When Cu2BiSbS2F4 [Amm2] is calculated with PET-MAD-S 1.6 (machine-learned potential), the volume is 17.3 Å³/atom. We ran DFT-PBEsol on coesite (SiO₂) (-1.6% equibiaxial strain in (010)) and found that its volume is 11.3 Å³/atom. When unstrained SiO2 (C2/c) is measured, the volume is 12.71 Å³/atom (diffraction). When perovskite RbCaH₃ (+2.4% equibiaxial strain in (001)) is calculated with HSE03, the volume is 19.3 Å³/atom. Measurements on unstrained RbCaH3 (Pm-3m) find a volume of 18.80 Å³/atom (diffraction). We ran DFT-r2SCAN on orthorhombic BeCdZnSe₃ [Imm2, No. 44] (-3.6% [010] uniaxial strain) and found that its volume is 22.2 Å³/atom. We ran SevenNet-0+D3(BJ) (machine-learned potential) on monoclinic ordered CdAlSi₀.₅Ge₀.₅O₄F [C2, No. 5] and found that its volume is 11.1 Å³/atom. When cubic perovskite AgNiF₃ is calculated with PBEsol+U, the volume is 12.3 Å³/atom. When tetragonal ScRhSnAl₄ [P4/mmm, No. 123] (+0.5% equibiaxial strain in (100)) is calculated with HISS, the volume is 17.8 Å³/atom. When orthorhombic Ta₆CrMo₅ [Immm, No. 71] is calculated with r2SCAN+rVV10, the volume is 16.2 Å³/atom. When cubic MgPtNiIn [F-43m, No. 216] (pressure: 6 GPa) is calculated with TM, the volume is 14.8 Å³/atom. We ran DFT-PBEsol on orthorhombic perovskite KNbO₃ (pressure: 7.5 GPa) and found that its volume is 12.2 Å³/atom. In the lab, KNbO3 (Amm2) at ambient pressure shows a volume of 12.94 Å³/atom (diffraction). We ran DFT-PBEsol on triclinic CuAg₃Hg₂Si₂S₈ [P1, No. 1] and found that its volume is 20.9 Å³/atom. We ran DFT-PBEsol on rhombohedral KRuO₃ [R-3, No. 148] and found that its volume is 14.4 Å³/atom. When trigonal NbMo₂CrN₄ [P3m1, No. 156] (P3m1 ordered phase, 9% dissimilar pairs) is calculated with DFT-PBEsol, the volume is 9.5 Å³/atom. When monoclinic MgAg₂GeSe₄ [C2, No. 5] is calculated with MACE-MPA-0 (machine-learned potential), the volume is 26.7 Å³/atom. We ran PET-OMAD-S (machine-learned potential) on cubic HfPtNi₄ [F-43m, No. 216] and found that its volume is 12.4 Å³/atom. When MgZn2O3 [P3m1] is calculated with DFT-PBEsol, the volume is 11.9 Å³/atom. We ran DFT-PBEsol on orthorhombic TiAlN₂ [Pmmn, No. 59] and found that its volume is 10.4 Å³/atom. We ran DFT-HSE06 on hexagonal Zr₆MnSn₂ [P-62m, No. 189] and found that its volume is 21.4 Å³/atom. When rock-salt GaAs [Fm-3m, No. 225] is calculated with DFT-HSE06, the volume is 18.9 Å³/atom. Experiment gives GaAs (F-43m) a volume of 22.59 Å³/atom (diffraction). We ran PET-OMat-S+D3(BJ) (machine-learned potential) on hexagonal LaAlSiO [P6₃mc, No. 186] (pressure: 5 GPa) and found that its volume is 18.3 Å³/atom. When Y2RuZnC [P4/mmm] (+1% biaxial strain in the (100) plane) is calculated with optPBE-vdW, the volume is 19.5 Å³/atom. We ran r2SCAN+rVV10 on SnGeSTe [Pm] (+3% uniaxial strain along [010]) and found that its volume is 26.7 Å³/atom. We ran DFT-PBEsol on cubic Rb₂NaNF₆ [Fm-3m, No. 225] and found that its volume is 14.0 Å³/atom. We ran PET-OMat-S (machine-learned potential) on MgZn6S6Se [R3m] (at 0.5 GPa) and found that its volume is 20.9 Å³/atom.